Computed values

ω-Fe; r2SCAN-L; magnetic moment 2.65 μB per atom; vs observed: Fe (Im-3m): saturation moment per atom = 2.2 μB (bulk)
1T-TiSe2 (P-3m1), -1.2% [1-100] uniaxial strain; r2SCAN+D3(BJ); density of states within about 0.2 eV of the Fermi level 0.236 states/eV per atom; mean Fermi velocity 3.469 10⁵ m/s; energy relative to the unstrained cell 1.165 meV/atom; uniaxial stress, positive in tension -1.421 GPa
Ti2RhPtAl2 (P-6m2); SevenNet-l3i5 (machine-learned potential); elastic constant C44 16.87 GPa; Poisson's ratio (Hill average) 0.426; longitudinal speed of sound in a polycrystal 5.156 km/s; transverse speed of sound in a polycrystal 1.852 km/s; elastic Debye temperature 252.0 K
ordered Ag2GeS2Te0.5Se0.5 (Cm); evGW0@r2SCAN; theoretical band gap 1.45 eV
CaMgGe2Al (I-4m2); DFT (PBEsol); volume 20.8 Å³ per atom
ordered Cs0.5K0.5InO (Cm); DSH; theoretical band gap 1.71 eV
Be5STe4 (R3m), +2% biaxial strain in the (10-10) plane, other dimensions held; hybrid DFT (HSE06); mean distance to the nearest neighbour 2.346 Å; shortest distance from Te to its first shell of neighbours 2.417 Å; longest distance from Te to its first shell of neighbours 2.478 Å
Mn4Al3Si (P4/mmm); DFT-LDA; density of states within about 0.2 eV of the Fermi level 0.966 states/eV per atom; spin polarisation near the Fermi level -44.10 %; largest spin moment on one atom 1.802 μB
BiSbTe3 (C2/m); DFT-LDA; volume 33.1 Å³ per atom
NbRh2Zn (I4/mmm); hybrid DFT (HSE06); lowest optical phonon at the zone centre (negative if imaginary) 153.1 cm⁻¹
CaZr2SeO8 (Cmmm), on the lattice of CaZr2TeO8; LAK; theoretical smallest direct gap 2.218 eV
Sb2N2TeSe (P-1); HSE06+D3(BJ) (remark: doubtful: the cell isn't fully relaxed); bulk modulus 9 GPa
KAlSiO4 (I-4); MACE-MPA-0 (machine-learned potential); shear modulus (Hill average) 17.83 GPa; Young's modulus (Hill average) 48.21 GPa; elastic constant C11 118.3 GPa; elastic constant C12 7.57 GPa; elastic constant C13 37.05 GPa; elastic constant C33 89.17 GPa
NiAs-type MgTe (P63/mmc), +1.5% shear strain between [1-100] and [11-20]; r2SCAN+D3(BJ)-ATM; lowest optical phonon at the zone centre (negative if imaginary) 95.06 cm⁻¹; mean electronic relative permittivity 7.596; long-wavelength refractive index (mean over directions) 2.756
GePSe (P-1); vdW-DF3-opt1 (remark: doubtful: the gap is so narrow that the bands may be crossed or inverted); theoretical band gap 0.07 eV
In2Se (Cmcm); PET-OMat-S (machine-learned potential); lowest optical phonon at the zone centre (negative if imaginary) 27.77 cm⁻¹
ordered AgAlSe1.5Te0.5 (C2), -2% equibiaxial strain in (001); DFT (PBEsol); volume 25.0 Å³ per atom
ordered HgMnS1.5Te0.5 (Pm); DFT (r2SCAN); largest spin moment on one atom 4.256 μB
LaIrH6 (R-3m); vdW-DF3-opt1 (remark: without LO-TO splitting); highest zone-center phonon 2080 cm⁻¹
Au4Si (I-42m), -4.5% uniaxial strain along [110]; DFT (r2SCAN) (remark: without LO-TO splitting); highest zone-center phonon 322 cm⁻¹
In6P2As3Sb (P3m1); r2SCAN+D3(BJ) (remark: doubtful: it includes the strain energy of another functional's geometry); formation energy -0.31 eV per atom
Ca2HfZrAs4 (P2/m), on the lattice of Ca2HfZrP4; MS-PBEl; density of states within about 0.2 eV of the Fermi level 0.140 states/eV per atom
Zr4CN2 (I-4m2), cell parameters taken from Nb4CN2; DFT (PBEsol); phonon-limited resistivity at 300 K 36.2 μΩ cm
alpha-ZnCl2; DFT (PBEsol); volume 25.5 Å³ per atom; vs observed: ZnCl2 (P21/c): volume = 25.10 Å³/atom (diffraction)